Calculated properties

compound; space group; measured; functional; result
ZrRu2N3 (zirconium ruthenium nitride); P4/mmm; -; PBEsol+DMFT; "maximum long-time d-shell magnetic moment in the paramagnetic phase 0.680 Bohr magnetons; largest unscreened (instantaneous) d-shell local moment 1.692 Bohr magnetons; quasiparticle mass renormalization 1.444"
magnesium silicon nitride; R3m; MgSiN2 (Pna21): smallest direct gap 6.35 eV (film, optical transmittance); DFT-HSE06; theoretical lowest direct bandgap 2.935 eV